First-principles data

At the SevenNet-l3i5 (machine-learned potential) level, orthorhombic MgZr2O5 (No. 63) shows a volume of 14.0 Å³ per atom.

According to HSE03, cubic SrTiO3 (Pm-3m) (at 16 GPa) has a computed band gap of 3.11 eV. Experimentally, SrTiO3 (Pm-3m) at ambient pressure has a band gap of 3.2 eV (powder, photoelectrochemical photocurrent spectrum).

At the GGA-PBEsol level, tetragonal ordered Ga0.5Al0.5P (No. 115) (+1.5% uniaxial deformation along [001]) shows a lowest optical phonon at the zone centre (negative if imaginary) of 117.3 cm⁻¹, a mean electronic relative permittivity of 9.483 and a long-wavelength refractive index (mean over directions) of 3.079.

At the GGA-PBEsol level, tetragonal Ti2CrMoAl12 (No. 123) (+1.5% uniaxial deformation along [100]) shows a lattice constant c of 16.69 Å, a density of 3.900 g/cm³, a mean distance to the nearest neighbour of 2.690 Å, a shortest distance from Mo to its first shell of neighbours of 2.690 Å, a longest distance from Mo to its first shell of neighbours of 2.864 Å and a mean transverse strain of -0.422 %.

According to SevenNet-l3i5+D3(BJ) (machine-learned potential), monoclinic Y6TaNbO14 (No. 12) has a shear modulus (Hill average) of 84.26 GPa, a Young's modulus (Hill average) of 216.2 GPa, a Poisson's ratio (Hill average) of 0.283, a longitudinal speed of sound in a polycrystal of 6.909 km/s, a transverse speed of sound in a polycrystal of 3.800 km/s and an elastic Debye temperature of 531.7 K.

At the GW (G0W0@LDA) level, orthorhombic InAlPAs (No. 25) (under an applied pressure of 1 GPa) shows a computed band gap of 1.34 eV.

According to GGA-PBEsol, MoSiC2 (P3m1) (+2% biaxial strain in the (10-10) plane) has a lowest optical phonon at the zone centre (negative if imaginary) of 154.7 cm⁻¹.

At the r²SCAN level, trigonal ScTa (No. 164) (cell parameters taken from TiTa) shows a computed band gap of 0.00 eV.

According to r²SCAN, tetragonal MnCoPd3Ni3 (No. 115) has a net moment of 1.17 μB per atom.

According to HSE06@PBE, tetragonal KLaZr2O6 (No. 123) has a computed smallest direct gap of 5.138 eV.

According to GGA-PBEsol, wurtzite magnesium selenide has a mean electron mass of 0.19 electron masses.

According to MACE-MPA-0 (machine-learned potential), rhombohedral CuAg3O2 (No. 166) (remark: without LO-TO splitting) has a top optical phonon of 581 cm⁻¹.

At the CHGNet 0.3.0 (machine-learned potential) level, face-centered cubic aluminum shows a longitudinal speed of sound in a polycrystal of 4.848 km/s, a transverse speed of sound in a polycrystal of 1.861 km/s and an elastic Debye temperature of 246.7 K. Experimentally, Al (Fm-3m) has a longitudinal speed of sound of 6.42 km/s (polycrystal, 295 K), a transverse speed of sound of 3.1 km/s (273 K) and a Debye temperature of 398 K (fcc).

At the rev-vdW-DF2 level, monoclinic PdSeS (No. 14) shows an energy of formation of -0.31 eV per atom.

At the GGA-PBE level, tetragonal BaSrGe2O6 (No. 123) shows a lowest optical phonon at the zone centre (negative if imaginary) of 114.3 cm⁻¹.

According to SevenNet-0 (machine-learned potential), CuAu-ordered In0.5Ga0.5Sb has a bulk modulus of 37 GPa.

At the GFN1-xTB (tight binding) level, cubic ordered Sc0.25Ga0.75N (No. 221) (ε_biax = +1.5% in the (110) plane, all other strains zero) shows an energy relative to the unstrained cell of 3.558 meV/atom and a mean in-plane stress, positive in tension of 3.787 GPa.

At the SevenNet-0 (machine-learned potential) level, monoclinic Al4SnO8 (No. 12) shows an energy of formation of -2.71 eV per atom.

At the optB88-vdW level, trigonal InGa2SbAs2 (No. 156) shows a bulk modulus of 51 GPa.

At the HSE level, diamond cubic silicon (No. 227) shows a computed smallest direct gap of 3.344 eV. Experimentally, it has a smallest direct gap of 3.3 eV (approximate direct optical transition threshold).

At the GGA-PBE level, tetragonal In2PN (No. 115) shows a volume of 20.8 Å³ per atom.

At the GGA-PBEsol level, LiCu7O4 (C2/m) shows a hole mass (harmonic mean over directions) of 0.446 m_e.

At the PET-OMat-S (machine-learned potential) level, tetragonal NiCu2Al3 (No. 123) shows an elastic constant C44 of 87.04 GPa and a Poisson's ratio (Hill average) of 0.358.

According to r²SCAN, cubic double perovskite Ba2BiTaO6 has a volume of 15.9 Å³ per atom.

According to DFT-LDA, orthorhombic Tl2Ga2SeTe3 (No. 42) (ε_biax = +2% in the (100) plane, all other strains zero) has an energy relative to the unstrained cell of 4.702 meV/atom and a mean in-plane stress, positive in tension of 1.272 GPa.

According to GGA-PBE, hexagonal RuCo3 (No. 187) has a density of states within about 0.2 eV of the Fermi level of 1.210 states/eV per atom, a mean Fermi velocity of 2.805 10⁵ m/s, a spin polarisation near the Fermi level of -34.09 %, a largest spin moment on one atom of 1.715 μB, a Drude plasma energy (mean over directions) of 5.685 eV and a Drude plasma energy (in the basal plane) of 6.141 eV.

At the vdW-DF level, hexagonal MoReTe4 (No. 187) (remark: doubtful: it includes the strain energy of another functional's geometry) shows an energy of formation of 0.10 eV per atom.

At the GLLB-SC level, an atomically thin sheet of copper aluminum ditelluride (uniaxial strain of +6% in the sheet plane, transverse to the shortest primitive vector) shows a mean electron mass of 0.21 electron masses.

According to GGA-PBEsol, rhombohedral Zr2Ta3C5 (No. 166) (-2.4% isotropic strain within the (0001) plane) has a lattice constant a of 3.124 Å, a lattice constant c of 39.92 Å, a density of 11.60 g/cm³, a mean distance to the nearest neighbour of 2.226 Å, a shortest distance from Ta to its first shell of neighbours of 2.200 Å and a longest distance from Ta to its first shell of neighbours of 2.219 Å.

According to PET-OMat-S (machine-learned potential), RuMoN2 (P3m1) has a volume of 12.0 Å³ per atom.

According to GGA-PBE, monoclinic ordered CdS0.5Te0.5 (No. 8) has a density of states within about 0.2 eV of the Fermi level of 0.181 states/eV per atom and a mean Fermi velocity of 4.980 10⁵ m/s.

According to GGA-PBEsol, rhombohedral InGa2AlSb4 (No. 160) (-2% uniaxial deformation along [11-20]) has a volume of 29.9 Å³ per atom.